hexagonal titanium tungsten indium carbide (TiWInC) [No. 186]; r²SCAN+rVV10; cell volume per atom 14.5 Å³ per atom
Al2SSe2 [I41md]; PBEsol; formation energy -0.86 eV per atom
trigonal Be5Cd3S4Se4 [No. 156], 8 GPa; PBEsol; cell volume per atom 17.4 Å³ per atom
tetragonal V-Cr-Mo compound V2CrMo [No. 123]; MACE-MPA-0 (machine-learned potential); cell volume per atom 13.6 Å³ per atom
trigonal Rh-Ni-Cu compound Rh4NiCu5 [No. 156], (0001) plane strained biaxially by +0.5%; PET-OMat-S (machine-learned potential); cell volume per atom 12.9 Å³ per atom
rhombohedral titanium vanadium sulfide (Ti3VS6) [No. 148]; PBEsol; near-Fermi-level density of states (DOS, window half-width ≈ 0.2 eV) 0.578 states/eV per atom; near-EF spin polarization 16.28 %; highest spin moment of any atom 1.487 μB
tetragonal Co-Pt compound CoPt4 [No. 139], (001) plane strained biaxially by -0.8%; PBEsol; (001) out-of-plane strain 0.971 %
tetragonal Nb-Pt compound Nb3Pt5 [No. 123]; r²SCAN+rVV10; formation energy -0.66 eV per atom
rhombohedral ordered Zn0.6Hg0.4Se [No. 160]; SevenNet-l3i5 (machine-learned potential); lowest zone-center optical phonon frequency (negative if imaginary) 20.60 1/cm
orthorhombic Mn-Ga compound Mn3Ga [No. 25]; LDA; net spin moment 2.05 μB per atom [measured: Mn3Ga (D022, I4/mmm): saturation moment per atom = 0.26 μB]
cubic Pd-Au-Ag-In compound PdAuAgIn [No. 216]; PBEsol; formation energy -0.25 eV per atom
rhombohedral Sc-Li-Cu-Zn compound Sc4LiCu2Zn [No. 166]; WC; near-Fermi-level density of states (DOS, window half-width ≈ 0.2 eV) 1.016 states/eV per atom
trigonal Ti-Pd-Sn compound Ti6PdSn [No. 147]; r2SCAN; cell volume per atom 16.9 Å³ per atom
alpha-Ta2C [P-3m1]; RPA@r²SCAN; formation energy -0.70 eV per atom [measured: formation enthalpy = -47.2 kcal/mol (298 K)]
Ge3Si [P21/m], -1% biaxial strain in the (001) plane; r2SCAN; ΔE vs. the undeformed cell 2.873 meV atom⁻¹; half-trace of the in-plane stress tensor (compression negative) -1.956 GPa
hexagonal Sr-Ir-Ga compound SrIr3Ga2 [No. 191]; PET-OMAD-S (machine-learned potential); formation energy -0.46 eV per atom
tetragonal gold indium gallium telluride (Au2InGaTe4) [No. 121]; PET-OMat-S (machine-learned potential); formation energy -0.24 eV per atom
IrAuS4 [P2/m], +1.5% biaxial strain in the (001) plane; r2SCAN; computed band gap 0.69 eV
triclinic C9H5N [No. 2]; HSE06+BSE; binding energy of the first direct exciton 1.759 eV; lowest bright exciton energy 2.522 eV
trigonal S2Se2Te2W3 [No. 156], (0001) plane strained biaxially by -3%; HSE06+D3(BJ); computed band gap 0.32 eV
hexagonal O2Si [No. 180]; HSE06; computed lowest direct band-gap energy E_dir 7.693 eV [measured: O2Si (P42/mnm): optical gap = 8.75 eV (single crystal, 290 K, optical absorption threshold)]
BaLaCuS2Se [Cmcm], +3% biaxial strain in the (100) plane, other dimensions held; HSE06; computed band gap 2.08 eV
tetragonal iron nickel boride (Fe2NiB) [No. 82], +4.5% axial strain along [100] at fixed cross-section; PBEsol; net spin moment 1.05 μB per atom
rhombohedral Ag-Pd-Sn compound AgPd2Sn4 [No. 166]; HSE06 (remark: doubtful: it includes the strain energy of another functional's geometry); formation energy -0.36 eV per atom
tetragonal ordered Ga0.8Al0.2As [No. 82], (001) plane strained biaxially by +1%; r2SCAN; computed lowest direct band-gap energy E_dir 1.122 eV [measured: Ga0.8Al0.2As (alloy, F-43m): band gap = 1.7 eV (film, host layers of quantum well solar cell)]
Nb3CAs [Cmcm], on the lattice of V3CAs; r2SCAN; near-Fermi-level density of states (DOS, window half-width ≈ 0.2 eV) 0.414 states/eV per atom; shear modulus (VRH average) 156.0 GPa; polycrystalline Young's modulus (Hill) 423.2 GPa; Poisson's ratio (Voigt–Reuss–Hill average) 0.356; longitudinal wave speed cL in a polycrystal 8.306 km s⁻¹; aggregate shear-wave velocity VS 3.923 km s⁻¹
tetragonal barium calcium manganese oxide (BaCaMnO4) [No. 107], uniaxial [001] strain of +1%; MACE-MPA-0 (machine-learned potential); ΔE vs. the undeformed cell 0.326 meV atom⁻¹; uniaxial stress σ (positive in tension) 0.713 GPa
orthorhombic AuCaLaSSe2 [No. 63]; r2SCAN; Debye characteristic temperature from elastic data 197.5 K
tetragonal hafnium zirconium tin arsenide (HfZrSn2As2) [No. 119]; OFR2; near-Fermi-level density of states (DOS, window half-width ≈ 0.4 eV) 0.437 states/eV per atom
rhombohedral HfS3Se3TiZr [No. 146]; r²SCAN+D3(BJ); lattice parameter along the a axis 6.292 angstrom; c 17.91 angstrom; mass per unit volume 5.280 g cm⁻³; mean distance to the closest neighbouring atom 2.510 angstrom
monoclinic Ca-Au compound Ca5Au2 [No. 15]; MACE-MPA-0 (machine-learned potential); cell volume per atom 31.9 Å³ per atom [measured: volume = 31.50 Å³/atom (diffraction)]
C4H9Cl2F3O3PSeSb [P21/c], on the lattice of C4H9Cl2F3O3PSSb; MS-PBEl; computed lowest direct band-gap energy E_dir 3.585 eV